## ZrMoN2 (P-6m2, hexagonal)
SevenNet-0 (machine-learned potential) results
mean atomic volume: 13.1 Å^3/atom

## γ′-Fe4C (Pm-3m, cubic)
PET-OMat-S (machine-learned potential) results
mean atomic volume: 10.6 Å^3/atom

## ordered In0.375Ga0.625Sb (Pm, monoclinic)
PET-OMAD-S (machine-learned potential) results
mean atomic volume: 30.8 Å^3/atom

## anatase titanium dioxide, (100)-plane biaxial strain: -3%
GFN1-xTB (tight binding) results
mean atomic volume: 9.9 Å^3/atom
measured: unstrained TiO2 (I41/amd): volume = 11.37 Å³/atom (298 K, diffraction)

## ordered Ta0.25Nb0.75N (Pmm2, orthorhombic), (001)-plane biaxial strain: -0.5%
PET-MAD-S 1.6 (machine-learned potential) results
mean atomic volume: 10.6 Å^3/atom

## tin dioxide (Fd-3m, cubic)
r2SCAN meta-GGA results
mean atomic volume: 28.8 Å^3/atom
measured: SnO2 (P42/mnm): volume = 11.91 Å³/atom (diffraction)

## ordered Sn0.6Ge0.4 (R-3m, rhombohedral)
DFT-LDA results
mean atomic volume: 23.1 Å^3/atom

## Sc2Ba2CuO6 (I4/mmm, tetragonal)
vdW-DF-C09 results
mean atomic volume: 14.5 Å^3/atom

## Ba2AlVSe6 (P4/mmm, tetragonal)
PET-OMat-S (machine-learned potential) results
mean atomic volume: 25.6 Å^3/atom

## stannite Cu2ZnGeTe4, (100)-plane biaxial strain: -1%
r2SCAN meta-GGA results
mean atomic volume: 27.0 Å^3/atom

## RuFe2Pt (P4/mmm, tetragonal)
DFT (PBE) results
remark: not the ground state
mean atomic volume: 13.7 Å^3/atom

## PtSn4 (Ccce, orthorhombic), (001)-plane biaxial strain: -2.4%
r2SCAN meta-GGA results
mean atomic volume: 23.2 Å^3/atom
measured: unstrained PtSn4 (Ccce): volume = 23.39 Å³/atom (diffraction)

## Pt3Cu5 (P2/m, monoclinic)
DFT (PBE) results
mean atomic volume: 13.4 Å^3/atom

## SnSi6Ge7 (R3, rhombohedral), (0001)-plane biaxial strain: -1.6%
GFN1-xTB (tight binding) results
mean atomic volume: 23.1 Å^3/atom

## KSrZrNbO6 (F-43m, cubic)
DFT (PBEsol) results
mean atomic volume: 13.4 Å^3/atom

## TiZr2Al (R-3m, rhombohedral), -0.8% uniaxial strain parallel to [11-20]
DFT (PBE) results
mean atomic volume: 19.9 Å^3/atom